HfZr2S2Te4 in #8 (biaxial ε_∥ = -1.2%, (001) plane) was studied in r2SCAN+D3(BJ), where its atomic volume equals 28.0 Å³ per atom.
Fe6PtPd in Fm-3m (+0.5% uniaxial strain along [001]) was studied in EAM (force field), where its atomic volume equals 12.3 Å³ per atom.
Within SevenNet-l3i5 (machine-learned potential), Ta3ZnN (tantalum zinc nitride) in #63 (pressurized to 2 GPa) is found to have an atomic volume of 14.5 Å³ per atom.
NaBrF6 in #166 was studied in EV93 (remark: doubtful), where its electron effective mass equals 2.84 mₑ.
Within HSE06 hybrid DFT, Nb2SbO7F in #65 is found to have a formation energy from the elements of -2.43 eV per atom.
the Co-Cu compound Co2Cu in #10 was studied in DFT (PBEsol), where its magnetization M equals 1.08 μB/atom.
Within DFT (PBEsol), Ca2CdO3 (calcium cadmium oxide) in #12 is found to have an energy relative to the Immm ordering of 0.797 meV per atom and a directionally averaged hole effective mass (harmonic mean) of 1.335 mₑ.
MgCd2HgTe4 in P3m1 (P3m1 order with 30% unlike pairs) was studied in BEEF-vdW, where its atomic volume equals 36.9 Å³ per atom.
Within PET-OMat-S (machine-learned potential), Nb2Cr3N5 in P-6m2 is found to have a formation energy from the elements of -0.68 eV per atom.
CrSi (chromium monosilicide) in #221 was studied in revTPSS, where its atomic volume equals 11.8 Å³ per atom. Measurements on CrSi (P213) find a volume of 12.33 Å³/atom (diffraction).
Within PET-OMat-S (machine-learned potential), the Ti-Mo-Ni compound Ti5Mo4Ni in #123 (remark: without LO-TO splitting) is found to have a highest phonon wavenumber at q = 0 (without LO–TO splitting) of 263 cm⁻¹.
Ba2RuCdN (barium ruthenium cadmium nitride) in #123 was studied in SevenNet-0 (machine-learned potential), where its bulk elastic modulus equals 48 GPa.
Within r2SCAN-L, MgTlO6Br in #149 is found to have an average DOS within approximately ±0.4 eV of the Fermi level of 0.494 states/eV per atom.
Ba2TaSnO6 in P4/mmm was studied in SevenNet-l3i5 (machine-learned potential), where its formation energy from the elements equals -2.54 eV per atom.
SiGe11 in #21 was studied in SevenNet-0 (machine-learned potential), where its atomic volume equals 23.4 Å³ per atom.
Mg5NiIn in P4/mmm was studied in MACE-MPA-0 (machine-learned potential), where its bulk elastic modulus equals 43 GPa.